DFT results

1. monoclinic ZnTiO₃ (zinc metatitanate) (space group P2₁/c): r2SCANh static dielectric constant κ 34.0 [measured: ZnTiO3 (R-3): static permittivity = 21 (ceramic, at microwave frequency)]
2. triclinic La₂Ga₃AlN₆ (space group P1): r²SCAN static dielectric constant κ 19.1
3. Hf3GeO8 (space group I-42m): r²SCAN static dielectric constant κ 22.2
4. rhombohedral KScTi₂O₆ (space group R3̄): PBE0 static dielectric constant κ 19.3
5. hexagonal TmBO₃ (thulium borate) (space group P6̄2c): PBE0 static dielectric constant κ 8.8
6. triclinic MgTiV₂O₈ (space group P1̄): r2SCAN+U static dielectric constant κ 28.0
7. anatase titanium dioxide: r2SCANh static dielectric constant κ 42.8 [measured: static permittivity = 31 (anatase)]
8. orthorhombic CsBeB₃O₆ (space group Pna2₁): r²SCAN static dielectric constant κ 4.7
9. MgZn2As2 (space group P-3m1): HSEsol static dielectric constant κ 26.9
10. Rb2HfO3 (space group Cmc21): r²SCAN static dielectric constant κ 6.0
11. orthorhombic Mg₂Si₅O₁₂ (space group Ima2): r²SCAN static dielectric constant κ 4.2
12. triclinic Bi₂As₂O₅S (space group P1̄): r2SCAN+D4 static dielectric constant κ 22.8
13. monoclinic K₂Hf₃O₆(O₂) (space group C2/m): HSE06 static dielectric constant κ 8.8
14. monoclinic PbVO₃ (space group P2₁/m): r2SCAN+U, with HSE06's ε∞ static dielectric constant κ 17.0
15. cubic BaSrGaTaO₆ (space group F4̄3m): PBE0 static dielectric constant κ 32.1
16. Ca7Cr4O16(PO4)2 (space group P1): r2SCAN+U static dielectric constant κ 9.1
17. La9Al5S21 (space group R3): r²SCAN static dielectric constant κ 16.9
18. trigonal Zn₄Ta₂O₉ (space group P3̄c1): r2SCANh static dielectric constant κ 19.0
19. LuCuO3 (space group Pnma): r2SCAN+U, with HSE06's ε∞ static dielectric constant κ 19.5
20. La2W3O12 (space group Ia-3d): r2SCAN0 static dielectric constant κ 8.1
21. orthorhombic AcAl₂N₃ (space group Cmc2₁): r²SCAN static dielectric constant κ 23.0
22. orthorhombic BiInO₃ (bismuth indate) (space group Pnma): r2SCANh static dielectric constant κ 48.7 [measured: BiInO3 (Pnma): static permittivity = 45 (film, impedance analyser)]
23. monoclinic BiO₂ (bismuth dioxide) (space group C2/c): r²SCAN static dielectric constant κ 26.2
24. tetragonal Ba₃SiO₅ (tribarium silicate) (space group I4/mcm): r²SCAN static dielectric constant κ 23.0
25. tetragonal Li₂O (lithium oxide) (space group I4₁/amd): r²SCAN static dielectric constant κ 5.1 [measured: Li2O (Fm-3m): static permittivity = 8.06 (by infrared reflectivity, on a single crystal)]
26. Tl3InSb2Te2Se4 (space group P-3m1): r²SCAN static dielectric constant κ 107.4